crystal, space group, system, functional, remark, V/N [Å³ per atom], observed
HgZnCdSe3, Cc, +2% uniaxial strain parallel to [010], r2SCAN, -, 27.0, -
MgZnO2, P4/nmm, P = 3 GPa, PBEsol+U, -, 9.4, -
Ga6N2P3As, P3m1, -, r²SCAN+rVV10+SOC, -, 17.4, -
YCu4Ag, F-43m, -, r2SCAN, -, 14.8, -
Cd3Zn2Te5, R3m, -, r2SCAN, -, 32.5, -
TaTiGe, Fmmm, -, HSE06, -, 16.4, -
MgZn2S3, P3m1, -, PBEsol+D3, -, 19.8, -
ZnGa2GeN4, I-42m, -, SCAN+rVV10, -, 11.3, -
Al5N4As, I-4m2, -, r2SCAN, -, 12.3, -
In3BAsSb3, Pm, -, HSE06, -, 28.7, -
In2Ga2SbAs3, Cm, -, PET-OMat-S (machine-learned potential), -, 28.2, -
L12 TiCo3, Pm-3m, -, r2SCAN, doubtful, 11.5, volume 11.38 Å³/atom (diffraction)